Computed values

MnCo (Pm-3m) was studied in r2SCAN, where its cell volume per atom equals 11 A^3/atom. CaAu3BiF2 (Pm) was studied in r2SCAN, where its cell volume per atom equals 19 A^3/atom. Within r2SCAN+rVV10, MgTe (P4/nmm) is found to have a cell volume per atom of 31 A^3/atom. As measured, MgTe (P63mc) has a volume of 32.42 Å³/atom (diffraction). Sn3Se7 (P-1) was studied in r2SCAN+rVV10, where its cell volume per atom equals 26 A^3/atom. MnFe2IrO6 (Ibca) was studied in r2SCAN+U, where its cell volume per atom equals 11 A^3/atom. Mo2SiO7 (C2) was studied in r2SCAN+rVV10, where its cell volume per atom equals 11 A^3/atom. Within r2SCAN+rVV10, GaP3N6 (Pna21) is found to have a cell volume per atom of 11 A^3/atom. Sn2O4Se (Cm) was studied in r2SCAN+rVV10, where its cell volume per atom equals 15 A^3/atom. Within r2SCAN, Ga5C4 (P2/m) is found to have a cell volume per atom of 15 A^3/atom. Within r2SCAN, Nb5Co3 (P4/mmm) is found to have a cell volume per atom of 16 A^3/atom. Fe12V5O26(PO4) (C2) was studied in r2SCAN+U, where its cell volume per atom equals 12 A^3/atom. Within r2SCAN, In7Si (P21/m) is found to have a cell volume per atom of 26 A^3/atom. Within r2SCAN, Ba2Cl3F13 (R-3) is found to have a cell volume per atom of 16 A^3/atom. AgCd2(PO4)2 (I4cm) was studied in r2SCAN, where its cell volume per atom equals 17 A^3/atom. Zn3Fe2SiS8 (P21) was studied in r2SCAN, where its cell volume per atom equals 21 A^3/atom. Na2MoTcO6 (Fm-3m) was studied in r2SCAN+U, where its cell volume per atom equals 11 A^3/atom. Ga3S7 (Pc) was studied in r2SCAN+rVV10, where its cell volume per atom equals 23 A^3/atom. Within r2SCAN, NiSi9 (P-3m1) is found to have a cell volume per atom of 18 A^3/atom. Within r2SCAN, Mo3O5 (Pnma) (spin polarisation off) is found to have a cell volume per atom of 12 A^3/atom. Ni2InAlO5 (C2/m) was studied in HSE06, where its cell volume per atom equals 10 A^3/atom. SrCu4As2 (R-3m) was studied in r2SCAN, where its cell volume per atom equals 17 A^3/atom. As measured, it has a volume of 17.08 Å³/atom (diffraction). Within r2SCAN+U, MgPdV2O6 (C2/m) is found to have a cell volume per atom of 12 A^3/atom. InAlNbTe5 (P21) (spin polarisation off) was studied in r2SCAN+rVV10, where its cell volume per atom equals 33 A^3/atom. Within r2SCAN+U, Fe2TiO5 (Cc) is found to have a cell volume per atom of 10 A^3/atom. Experimentally, Fe2TiO5 (C2/c) has a volume of 10.43 Å³/atom (diffraction).